- TaCrP (tantalum chromium phosphide) (P-62m): r²SCAN highest spin moment in any atom-centred sphere 1.69 μ_B
- SnIn<sub>2</sub>Ir<sub>2</sub>RhY<sub>3</sub> (Amm2): r²SCAN volume per atom 21.1 Å3/atom
- LaSF (P6<sub>3</sub>/mmc): HSE06 calculated minimum vertical gap between the valence and conduction bands 4.21 eV, calculated band gap with SOC 3.86 eV [experiment: LaSF (P4/nmm): optical gap 2.8 eV (at an unstated temperature); LaSF (tetragonal, PbFCl type, P4/nmm): optical gap 3.0 eV (diffuse reflectance)]
- Co3CrS4 (P-43m): r²SCAN magnetization M 0.00 μB per atom
- La2CoIr4As3 (P-4m2): r²SCAN Ir 5d orbital occupancy per atom 7.9, iridium 5d band centre (filled states only, Fermi level at zero) -3.36 eV, As 4s orbital occupancy per atom 1.5, arsenic 4s band centre (filled states only, Fermi level at zero) -12.58 eV, As 4p orbital occupancy per atom 3.5, arsenic 4p band centre (filled states only, Fermi level at zero) -5.10 eV
- Ag<sub>2</sub>AuZn intermetallic (P4/mmm): r²SCAN volume-normalized absorption cross section of a small nanosphere in water (400–700 nm) 25 μm²/μm³, volume-normalized absorption cross section of a small nanosphere in water (700–1350 nm) 1.2 μm²/μm³
- TaNiRh<sub>2</sub> intermetallic (P4/mmm): r²SCAN average volume of tantalum atoms by Bader partitioning 12.2 Å^3, average volume of nickel atoms by Bader partitioning 11.5 Å^3, average volume of rhodium atoms by Bader partitioning 15.6 Å^3
- L12 Pt<sub>3</sub>V: r²SCAN vanadium electric field gradient (V<sub>zz</sub>) 0.00 ×10²¹ V/m²
- Cu3NbTeSe3 (R3m): r²SCAN G 24.9 GPa, modulus of elasticity 61.2 GPa, negative ratio of transverse to axial strain 0.23, ρ 5.69 g/cm^3, bulk modulus (K) 37.8 GPa, universal anisotropy index (5G_V/G<sub>R</sub> + K<sub>V</sub>/K<sub>R</sub> − 6) 0.14
- LaCrUO<sub>6</sub> (lanthanum chromium uranium oxide) (P-31c): r²SCAN+U magnetization M 0.00 μB per atom
- LaNi2Zn (R-3m): r²SCAN ρλ figure of merit along the worst transport axis 25.1 ×10⁻¹⁶ Ω m²
- TbCuIn intermetallic (P-62m): r²SCAN G 43.7 GPa, modulus of elasticity 112 GPa, negative ratio of transverse to axial strain 0.28, ρ 8.92 g/cm^3, bulk modulus (K) 83.7 GPa, universal anisotropy index (5G_V/G<sub>R</sub> + K<sub>V</sub>/K<sub>R</sub> − 6) 1.6
- NaUCl<sub>5</sub> (sodium uranium chloride) (C2/c): r²SCAN+U m<sub>h</sub>* (12° from a) 31 mₑ, b-axis hole mass m<sub>h</sub>,b 38 mₑ
- C<sub>12</sub>H<sub>11</sub>BrO<sub>2</sub> (P2<sub>1</sub>): r²SCAN+rVV10 shifted to the HSE06 gap photon energy hν at the 1 per micron onset of direct absorption 4.56 eV, calculated blueshift of the absorption onset from the bandgap 0.24 eV, photon energy hν at the 10 per micron onset of direct absorption 4.75 eV, direct absorption coefficient at 589 nm 0.00 per μm, ideal solar cell efficiency η (thickness L = 0.5 μm, direct absorption) 0.0 %
- CaIn<sub>6</sub>Ga intermetallic (P4/mmm): r²SCAN reflectance at 450 nm 84 %, reflectance at 550 nm 85 %, reflectance at 633 nm 86 %, reflectance at 650 nm 86 %
- La2AuGa3 (Fmmm): r²SCAN imaginary part of the interband dielectric function at 3 eV 8.9, imaginary part of the interband dielectric function at 5 eV 10
- Dion–Jacobson layered perovskite Nb<sub>3</sub>Sr<sub>2</sub>CsO<sub>10</sub>: r²SCAN G 54.0 GPa, modulus of elasticity 137 GPa, negative ratio of transverse to axial strain 0.27, ρ 5.17 g/cm^3, bulk modulus (K) 87.2 GPa, universal anisotropy index (5G_V/G<sub>R</sub> + K<sub>V</sub>/K<sub>R</sub> − 6) 1.9
- HfTaSb (I4/mmm): r²SCAN volume per atom 20.8 Å3/atom
- CaAu4Zn (Cmcm): r²SCAN electronic density of states N(E<sub>F</sub>) with SO coupling 0.35 per eV per atom
- C2H6CuISe (P21/c): r²SCAN+rVV10 copper electric field gradient (V<sub>zz</sub>) -1.47 ×10²¹ V/m², (V<sub>xx</sub> − V<sub>yy</sub>)/V<sub>zz</sub> at the Cu site 0.96, abs(C<sub>Q</sub>) for Cu 7.81 MHz, highest nuclear quadrupole resonance frequency of copper 4.46 MHz, selenium electric field gradient (V<sub>zz</sub>) -38.0 ×10²¹ V/m², (V<sub>xx</sub> − V<sub>yy</sub>)/V<sub>zz</sub> at the Se site 0.60
- BeAlB (F-43m): r²SCAN formation enthalpy -0.09 eV per atom
- Sr<sub>2</sub>Pd<sub>5</sub>As<sub>3</sub> (strontium palladium arsenide) (Ibam): r²SCAN closest Pd–As contact distance 2.46 Å, closest Sr–Pd contact distance 3.25 Å
- Fe<sub>3</sub>Pd<sub>13</sub> intermetallic (Amm2): r²SCAN average volume of iron atoms by Bader partitioning 10.7 Å^3, average volume of palladium atoms by Bader partitioning 15.4 Å^3
- Na<sub>2</sub>MnPO<sub>4</sub>F (P2<sub>1</sub>/c): r²SCAN+U volume per atom 12.0 Å3/atom